Crystal & Space group & Case & measured & Theory & Remark & Result \\
\hline
rock-salt ZnO & Fm-3m & - & ZnO (P63mc): volume = 11.90 Å³/atom (298 K, diffraction) & DFT (PBEsol) & - & cell volume per atom 9.8 Å3/atom \\
KO3Br & R3m & (11-20) face, t_film = 11.8 Å & - & PBEsol+D3 & - & calculated energy gap 4.01 eV \\
SnSiO4 & Pmn2_1 & (100) face, t_film = 6.0 Å & - & HSE06+D3(BJ) & doubtful: the cells may differ in a second way, such as a distortion that only some of them made, so their differences needn't come from the stated change & ionization energy 8.78 eV \\
B6N3As2P & P31m & (10-10) surface, 13.4 Å film & - & DFT (PBEsol) & - & calculated smallest direct gap 0.543 eV \\
Ru-Cu-Al compound RuCuAl4 & I422 & (100) face, t_film = 9.0 Å & - & DFT (PBE) & - & density of electronic states g(E) within roughly 0.2 eV on either side of the Fermi level 0.572 states/eV per atom \\
w-InN & - & Al_In, 1 of 18 replaced & - & DFT (PBE) & - & substitution energy -2.55 eV \\
Na2SbNbO6 & R-3 & - & - & revTPSS & - & calculated energy gap 2.64 eV \\
ZnGeCSe & I2_12_12_1 & neutral Cu_i, 32-site supercell, all Δμ = 0 relative to the elemental phases & - & MACE-MPA-0 (machine-learned potential) & - & formation enthalpy 1.20 eV \\
Pt-Ni-Cu-Al compound PtNiCuAl3 & I4/mmm & neutral Pt_Ni (site 2 of 2), 24-site supercell, all Δμ = 0 relative to the elemental phases & - & DFT (PBEsol) & - & formation enthalpy -0.60 eV \\
CdSnO3 & - & (0001) film, about 15 Å thick (on the ordered crystal's own axes), with Sr for the outermost Cd & - & HSE06@PBE & - & ionization energy 4.36 eV \\
NaPt3B & P6/mmm & neutral B vacancy, 30-atom cell & - & r2SCAN meta-GGA & - & density of electronic states g(E) within roughly 0.4 eV on either side of the Fermi level 0.333 states/eV per atom \\
Mg4SiGe & R-3m & (11-20) face, t_film = 4.5 Å & - & DFT (PBE) & - & ionization energy 3.78 eV \\
yttrium indium nitride YInN2 & Imm2 & - & - & DFT (PBE) & - & unit cell dimension a 4.849 Å; lattice parameter b 4.852 Å; unit-cell edge length c 19.04 Å \\
PdNiGe & Pmn21 & (100) surface, 7.8 Å film & - & r2SCAN meta-GGA & - & work function 4.81 eV \\
Ti2CO & R-3m & Hf_Ti, with 12.5% hafnium & - & DFT (PBEsol) & - & unit cell dimension a 3.038 Å; unit-cell edge length c 15.15 Å; mean dopant–neighbour distance over the 6 closest atoms 2.195 Å; volume change per atom 3.084 % \\
tin hafnium oxide SnHf3O8 & Immm & - & - & DFT (PBEsol) & - & calculated energy gap 2.44 eV \\
CuPt-ordered InAlP2 & R3m & (11-20) surface, 6.1 Å film & In0.5Al0.5P (zincblende random alloy, F-43m): smallest direct gap = 2.6 eV (film, low-temperature optical absorption) & PBEsol+D3(BJ) & - & calculated energy gap 0.52 eV \\
magnesium zinc oxide Mg5ZnO6 & Cmmm & Cu_Mg (site 3 of 3), 1 of 20 replaced & - & DFT (PBEsol) & - & substitution energy 5.10 eV \\
InAlSeTe & P3m1 & sheet, layer count 3 & - & r2SCAN meta-GGA & doubtful & ionization energy 5.70 eV \\
MoReS2Te2 & Imm2 & (110) face, t_film = 5.0 Å & - & r2SCAN meta-GGA & - & work function 4.78 eV \\
Hf2ZrS4Se2 & C2/m & - & - & PET-OMAD-S+D3(BJ) (machine-learned potential) & - & cell volume per atom 21.2 Å3/atom \\
Ti-Pt compound TiPt & - & (100) film, ~9 Å thick & - & DFT (PBEsol) & - & density of electronic states g(E) within roughly 0.2 eV on either side of the Fermi level 1.229 states/eV per atom \\
Ga2AlAs2Sb & Pmn2_1 & (100) face, t_film = 8.2 Å & - & HSE06@PBE & - & electron affinity (EA) 3.77 eV \\
magnesium tin nitride MgSnN2 & P-6m2 & neutral V_N (next to 2 Mg and 3 Sn), 32-site supercell, all Δμ = 0 relative to the elemental phases & - & DFT (PBE) & - & formation enthalpy 0.69 eV \\
Pb4SiGe & P4/mmm & (101) face, t_film = 4.1 Å & - & DFT (PBE) & - & calculated energy gap 0.00 eV \\
WO2 & P63/mmc & sheet, 3 layers & - & rev-vdW-DF2 & - & cleaving energy 0.32 J/m2 \\
rhodium phosphide Rh2P & Fm-3m & (111) face, t_film = 19.0 Å & - & DFT (PBEsol) & - & work function 4.74 eV \\
Ga2PSb & P3m1 & - & - & DFT (PBE) & - & density of electronic states g(E) within roughly 0.4 eV on either side of the Fermi level 0.079 states/eV per atom \\
TaTiO4 & Cmmm & (010) surface, 13.6 Å film & - & vdW-DF-C09 & doubtful: it includes the strain energy of another functional's geometry & specific surface energy 0.88 J/m2 \\
2H-MoTe2 & - & sheet, layer count 2 & - & r2SCAN meta-GGA & doubtful & directional harmonic mean hole mass ⟨1/m_h*⟩⁻¹ 0.657 m0 \\
hafnium zirconium titanium sulfide HfZrTiS6 & R3 & - & - & r2SCAN+D3(BJ) & - & formation energy from the elements -1.76 eV atom⁻¹ \\
silver antimonide Ag3Sb & Pm-3m & - & - & PET-OMat-S (machine-learned potential) & - & modulus of rigidity (Hill average) 23.67 GPa; polycrystalline Young's modulus (Hill) 64.42 GPa; alloy formation energy referenced to the Fm-3m phases of silver and antimony -69.12 meV atom⁻¹ \\